Computed values

At the LAK level, VNb₂HfC₄ (R3m) shows a near-Fermi-level density of states (DOS, window half-width ≈ 0.2 eV) of 0.389 states/eV per atom.
According to DFT (LDA), PbSnSi (C2/m) (at the lattice parameters of SnGeSi) has a near-Fermi-level density of states (DOS, window half-width ≈ 0.2 eV) of 0.553 states/eV per atom.
According to DFT-PBEsol, Co₅Pd₄Fe₂Mn (Pmm2) has a net magnetization of 1.51 μB/atom.
According to DFT-r2SCAN, NiTeO4 (P21/c) has a net magnetization of 0.00 μB/atom.
At the SevenNet-l3i5 (machine-learned potential) level, Ni₅Pt₃Ge₃Si₅ (Pm) (biaxially strained by +1% in the (001) plane) shows a ΔE vs. the undeformed cell of 1.316 meV per atom and a direction-averaged in-plane stress σip (positive for tension) of 1.517 GPa.
According to DFT-PBE, Al₅PAs₄ (R3m) (biaxially strained by +3% in the (0001) plane) has a volume per atom of 24.0 Å^3/atom.
According to DFT-r2SCAN, NbY₃O₇ (Cmmm) (external pressure of 10 GPa) has a computed VBM–CBM gap of 3.17 eV.
At the DFT (LDA) level, Zn₂Mg₃O₅ (R3̄m) (ε_[0001] = +1.5%, uniaxial) shows a computed VBM–CBM gap of 1.97 eV.
When GaN (P63mc) is measured, the band gap is 3.4 eV (wurtzite, at Γ). According to PW91, GaN has a computed VBM–CBM gap of 1.90 eV.
According to MACE-MPA-0 (machine-learned potential), WZrTe₈ (P422) (remark: without LO-TO splitting) has a highest phonon wavenumber at q = 0 (without LO–TO splitting) of 176 cm⁻¹.
According to DFT-PBE, Ti2Pt2S7Se (Cm) has a me* of 0.44 m₀.
At the DFT-PBE level, Ruddlesden-Popper Sr3Fe2O6 (I4/mmm) (+2.4% biaxial strain in the (110) plane) shows a volume per atom of 14.5 Å^3/atom.
At the DFT-PBEsol level, HfCaS₃ (P3m1) shows an incompressibility of 72 GPa.
At the SevenNet-l3i5 (machine-learned potential) level, IrCu7 (P4/mmm) (+1.5% uniaxial strain along [110], other dimensions held) shows a ΔE vs. the undeformed cell of 2.000 meV per atom and a uniaxial stress (tension positive) of 3.366 GPa.
At the DFT-PBEsol level, SnZnTe2 (R-3m) shows a near-Fermi-level density of states (DOS, window half-width ≈ 0.2 eV) of 0.293 states/eV per atom, an average vF of 7.252 10⁵ m/s, a Hill shear modulus of 22.08 GPa, a Young's modulus (Voigt–Reuss–Hill average) of 58.23 GPa, a c11 of 78.52 GPa and a c12 of 38.51 GPa.
According to DFT-PBE, Ru3Cu (P-6m2) (remark: doubtful: it includes the strain energy of another functional's geometry) has a formation energy from the elements of 0.14 eV/atom.
At the rev-vdW-DF2 level, HfSSe (P2/m) (-1.5% biaxial strain in the (100) plane) shows a wavenumber of the lowest-lying optical phonon at the Brillouin zone centre (negative if imaginary) of 37.07 cm⁻¹.
At the PBE+D3(BJ) level, BiSb₃SeTe₅ (R3m) (+2.25% shear, axes [100] and [010]) (remark: doubtful: the gap is so narrow that the bands may be crossed or inverted) shows a computed VBM–CBM gap of 0.06 eV.
Measurements on Ba3In2O5Cl2 (I4/mmm) find a volume of 18.64 Å³/atom (diffraction). According to PET-OMAD-S (machine-learned potential), Ba3In2O5Cl2 (I4/mmm) has a volume per atom of 18.6 Å^3/atom.
Measurements on AlN (P63mc) find a shear modulus of 130 GPa (polycrystal, ultrasonic). Measurements on AlN (hexagonal, P63mc) find a Young's modulus of 350 GPa (ceramic, approximate). At the WC level, AlN (Fm-3m) shows a Hill shear modulus of 234.6 GPa, a Young's modulus (Voigt–Reuss–Hill average) of 540.7 GPa, a c11 of 457.2 GPa, a c12 of 160.5 GPa and a c44 of 318.9 GPa.
At the DFT-PBE level, MgZn3O4 (Amm2) (-1% uniaxial strain along [100]) shows a me* of 0.22 m₀.
According to PBE+D3(BJ), Pt₃TaSe₈ (P2/m) (biaxially strained by +3.6% in the (100) plane) (remark: doubtful: the average over energy may be far from the value at the Fermi level itself, and can even change the other way) has a near-Fermi-level density of states (DOS, window half-width ≈ 0.4 eV) of 0.398 states/eV per atom.
At the GW (G0W0@PBEsol) level, YKS₂ (R3̄m) shows a computed minimum direct energy gap of 4.568 eV.
At the EAM (force field) level, AgNi (R3̄m) shows a wavenumber of the lowest-lying optical phonon at the Brillouin zone centre (negative if imaginary) of 94.09 cm⁻¹.